We ran MPB, on r2SCAN with the gap of HSE06 on NaBaY(BO3)2 (space group R-3) and found that its shortest wavelength with anomalous dispersion in a waveguide is 626 nm.
We ran r2SCAN+U on brannerite-type manganese metavanadate (space group C2/m) and found that its theoretical lowest direct bandgap is 1.44 eV. Measurements on it find a smallest direct gap of 1.44 eV (powder, diffuse reflectance).
When Sc3BiO (space group Pm-3m) is calculated with r2SCAN+rVV10, the E_form is -1.48 eV/atom.
We ran r²SCAN on MnFe3Al4 (space group I4/mmm) and found that its E_form is -0.21 eV/atom.
We ran r²SCAN on Zr3GeO8 (space group P-43m) and found that its lattice thermal conductivity along the a axis at 300 K from the Boltzmann transport equation with r2SCAN is 7.63 W/m·K, its component of the lattice thermal conductivity tensor along b at 300 K (DFT-r2SCAN, BTE) is 7.63 W/m·K, its c-axis phonon thermal conductivity κph at T = 300 K (Boltzmann transport equation, r²SCAN meta-GGA) is 7.63 W/m·K, its κ-weighted median phonon MFP (r2SCAN, BTE, 300 K) is 24.7 nm, its r2SCAN-BTE orientationally averaged lattice thermal conductivity at 300 K in the isotopically pure limit is 7.71 W/m·K and its fractional four-phonon contribution to the inverse lifetime of heat-carrying phonons at 300 K from Boltzmann transport theory at the r2SCAN level is 4.0 %.
We ran DD-RSH-CAM with spin-orbit coupling on Ba2GeAs2 (space group P21/c) and found that its theoretical difference between the lowest direct and fundamental band gaps (E_dir − Eg) in DD-RSH-CAM is 0.26 eV.
When hexagonal FeInO3 (space group P63/mmc) is calculated with r2SCAN+U, the fraction of the positive contribution to thermal expansion canceled by modes with negative Grüneisen parameters at 300 K (r2SCAN+U) is 0.00 %, the mean linear CTE at 300 K (r2SCAN+U, full QHA) is 6.0 10⁻⁶/K, the maximum directional thermal expansion coefficient at 300 K (r2SCAN+U) is 6.4 10⁻⁶/K, the r2SCAN+U minimum linear CTE over all directions at 300 K is 4.7 10⁻⁶/K and the lowest axial thermal expansion coefficient α_min at 300 K calculated with r²SCAN+U is 4.7 10⁻⁶/K.
We ran r²SCAN on Cu2BeSiS4 (space group I-42m) and found that its average volume per atom is 16.6 Å³ per atom.